First-principles data

CaMgAl (P-62m) by LDA -> near-Fermi-level density of states (DOS, window half-width ≈ 0.4 eV) 0.524 states/eV per atom
Sr3PbO4 (Pm-3m) by HSE06 -> calculated band-gap energy 2.17 eV
rhenium trichloride (R-3m), S substitutional on Cl (site 3 of 3), 1/18 substitution by LDA -> net μ<sub>spin</sub> per cell 1 μ_B, highest spin magnetic moment among all atomic sites 0.240 μ_B
Na<sub>2</sub>MgAlF<sub>7</sub> weberite, neutral vacant Na site (4-fold site), supercell of 44 atoms by PBE0 -> net μ<sub>spin</sub> per cell 1 μ_B
Mo<sub>2</sub>NiAl<sub>9</sub> (P1), neutral Al on the Mo site (next to 9 Al and 3 Ni), supercell of 36 atoms by r2SCAN -> near-Fermi-level density of states (DOS, window half-width ≈ 0.4 eV) 0.318 states/eV per atom
ordered Zr<sub>0.5</sub>Ti<sub>0.5</sub>As (P6<sub>3</sub>mc), Mo substitutional on Ti, 1/8 substitution by r2SCAN -> cell length a 3.750 Å, c-axis lattice parameter 12.37 Å, mean dopant–neighbour distance over the 6 closest atoms 2.617 Å, relative change in volume per atom -0.208 %
Fe<sub>3</sub>RuCoNi<sub>2</sub> (Amm2) by PBEsol -> V/N 11.3 Å^3/atom
Ta<sub>5</sub>Nb<sub>6</sub>Pd(001) slab (Immm), 6.9 Å thick film by HSE06 -> calculated band-gap energy 0.00 eV
LaPtGe<sub>2</sub> (Cmcm) by PBEsol -> lowest optical phonon frequency at Γ (imaginary shown as negative) 44.78 1/cm
NaY<sub>2</sub>AgSe<sub>4</sub> (P2/m), neutral vacant Ag site, relative to the pure elements, supercell of 32 atoms by LDA (remark: doubtful: it includes the strain energy of another functional's geometry) -> formation energy 0.54 eV
CaZnGa<sub>3</sub> (I4mm) by PBEsol -> lowest optical phonon frequency at Γ (imaginary shown as negative) 74.37 1/cm
CsAgTeCl<sub>6</sub>(11-20) slab (P312), 3.5 Å thick film by PBEsol -> mean nearest-neighbor separation 2.501 Å, z<sub>max</sub> − z<sub>min</sub> of the slab's atomic positions 2.421 Å, minimum interatomic distance 2.335 Å
V<sub>6</sub>Mo (C2/m) by v2-sregTM -> near-Fermi-level density of states (DOS, window half-width ≈ 0.2 eV) 1.481 states/eV per atom
CaAs<sub>2</sub> (P2<sub>1</sub>/m), Ge substitutional on As (site 2 of 2), 1/16 substitution by HSE06 -> calculated highest occupied to lowest unoccupied eigenvalue gap 0.000 eV
LaTaSi<sub>3</sub>(11-20) slab (P6<sub>3</sub>/mmc), 6.2 Å thick film by PBEsol -> E<sub>vac</sub> − E<sub>F</sub> 4.50 eV
Ga<sub>8</sub>N<sub>7</sub>P (Cm), neutral vacant Ga site (site 2 of 6), supercell of 32 atoms by MS1 -> net μ<sub>spin</sub> per cell 1 μ_B, highest spin magnetic moment among all atomic sites 0.268 μ_B
ordered YAl<sub>0.25</sub>Ga<sub>0.75</sub>O<sub>3</sub> (P-1) by HLE16 -> CBM effective mass 0.62 m₀
wurtzite zinc telluride by PBEsol -> V/N 27.9 Å^3/atom [measured: volume 27.59 Å³/atom (diffraction)]
Cr<sub>4</sub>N (Fdd2) by PBEsol -> lowest optical phonon frequency at Γ (imaginary shown as negative) 102.0 1/cm
K<sub>2</sub>Sc<sub>2</sub>Bi<sub>2</sub>Se (I4/mmm), Cl substitutional on Se, 1/5 substitution by r2SCAN -> substitutional energy 0.03 eV
In<sub>2</sub>B<sub>2</sub>PAs<sub>3</sub>(010) slab (Cm), 3.7 Å thick film by HSE12s -> calculated band-gap energy 1.85 eV
copper(II) tetracyanoborate (C2/m), atomically thin sheet, 1 layer thick by HSE06+D3 -> CBM depth below vacuum 6.11 eV
InGaSe2 (P-1) by PET-OMat-S (machine-learned potential) -> Voigt–Reuss–Hill shear modulus 8.04 GPa, VRH Young's modulus 19.74 GPa, frequency of the highest optical mode at Γ in the computed cell 266.5 1/cm, isotropic Poisson ratio (VRH) 0.228, aggregate compressional wave velocity V<sub>P</sub> 2.167 km/s, speed of sound (shear waves, polycrystal) 1.286 km/s
CuAl2-type Ta2Ni (I4/mcm) by r2SCAN -> cell length a 6.189 Å, c-axis lattice parameter 4.841 Å [measured: a = 6.216, c = 4.872 Å (diffraction)]